cubic Sr$_6$SnPbO$_2$ (#225)
functional: GGA-PBE
mean atomic volume: 28 Å³/atom

hexagonal tungsten monoboride (#187)
functional: GGA-PBEsol
mean atomic volume: 11 Å³/atom
lab value: WB (I41/amd): volume 10.27 Å³/atom (diffraction)

Li2PdGa (F-43m)
functional: optB88-vdW
mean atomic volume: 14 Å³/atom

ε-hafnium dihydride (#139), -1.6% isotropic strain within the (001) plane
functional: DFT-LDA
mean atomic volume: 8 Å³/atom
lab value: unstrained HfH2 (I4/mmm): volume 8.77 Å³/atom (diffraction)

cristobalite-type boron arsenate, 9 GPa
functional: GGA-PBEsol
mean atomic volume: 10 Å³/atom
lab value: BAsO4 (I-4) at ambient pressure: volume 11.26 Å³/atom (diffraction)

trigonal SrMg$_2$Sb$_2$ (#164)
functional: GGA-PBEsol
mean atomic volume: 30 Å³/atom
lab value: volume 29.96 Å³/atom (diffraction)

wurtzite silver(I) bromide (#186)
functional: GFN1-xTB (tight binding)
mean atomic volume: 32 Å³/atom
lab value: AgBr (Fm-3m): volume 24.07 Å³/atom (diffraction)

galena (PbS) (Fm-3m)
functional: GGA-PBE
mean atomic volume: 27 Å³/atom
lab value: volume 26.15 Å³/atom (diffraction)